Calculated properties

Formula  Symmetry  System  Functional  Remark  Result  experiment
NaBaBi  P6̄2m, #189  under biaxial strain of +2.25% in the (0001) plane, other dimensions fixed  DFT-PBEsol  -  average nearest-neighbor distance ⟨dNN⟩ 3.438 Å; minimum first-shell distance around Bi 3.313 Å; maximum distance from Bi to its first-shell neighbors 3.666 Å  -
Mn2Pd3Ag3  I4mm  +1.5% uniaxial strain along [001]  DFT-PBE  -  cell parameter a 3.976 Å; lattice constant c 16.34 Å; mass density 9.676 g/cm^3; average nearest-neighbor distance ⟨dNN⟩ 2.770 Å; minimum first-shell distance around Mn 2.724 Å; maximum distance from Mn to its first-shell neighbors 3.004 Å  -
rhombohedral potassium metaniobate  R3m, #160  (0001) biaxial strain, ε = -1%  DFT-PBE  -  ΔE vs. the undeformed cell 2.257 meV/atom; ⟨σ∥⟩ (tension positive) -2.582 GPa  -
Cs₂AuCl₄  I4/mmm, #139  -  SevenNet-l3i5 (machine-learned potential)  -  lowest q = 0 optical phonon frequency ν_opt (minus sign if imaginary) 34.54 cm^-1  -
ScAlO₃ (scandium orthoaluminate)  R3̄c, #167  -  DFT-PBE  -  mass density 4.104 g/cm^3; average nearest-neighbor distance ⟨dNN⟩ 1.930 Å; cell parameter a 5.165 Å; lattice constant c 12.60 Å; average nearest-neighbor distance at the 6-coordinate Al site 1.902 Å  ScAlO3 (perovskite, Pnma): density 4.28 g/cm³
α-PbF2  Pnma  +2.4% biaxial strain in the (001) plane  vdW-DF-cx  -  direction-averaged hole mass mh (harmonic mean) 1.808 m_e; ΔE vs. the undeformed cell 4.807 meV/atom; ⟨σ∥⟩ (tension positive) 1.890 GPa  -
MgIn₂HfO₆  P3̄m1, #164  uniaxial strain ε = +1.5% along [112̄0]  DFT-PBEsol  -  cell volume per atom 12.7 Å^3/atom  -
In₃Ga₂AlP₆  C2, #5  -  DFT-PBEsol  -  mass density 4.251 g/cm^3; average nearest-neighbor distance ⟨dNN⟩ 2.417 Å; cell parameter a 12.70 Å; lattice constant b 5.648 Å; lattice constant c 8.015 Å; angle between the a and c axes of the conventional cell 108.8 degrees  -
Al3P2As  Imm2  -  GFN1-xTB (tight binding)  -  Hill shear modulus 35.39 GPa; Young's modulus E in the Hill approximation 90.76 GPa; VRH Poisson's ratio 0.282; empirical-model Hv 5.344 GPa; longitudinal wave velocity of the polycrystalline aggregate 6.438 km/s; transverse wave speed cT in a polycrystalline solid 3.546 km/s  -
CuInW₂O₈  P2, #3  -  DFT-PBE  -  cell volume per atom 12.1 Å^3/atom  CuInW2O8 (C2/c): volume 11.68 Å³/atom (diffraction)
MoSeTe  -  ultrathin sheet, under an in-plane biaxial strain of +3.6%  DFT-r2SCAN  -  IP 5.34 eV  -
InAl2BP4  P3m1  -0.75% uniaxial strain along [0001]  DFT-PBEsol  doubtful: the gap is so narrow that the bands may be crossed or inverted  calculated lowest direct band-gap energy E_dir 0.057 eV  -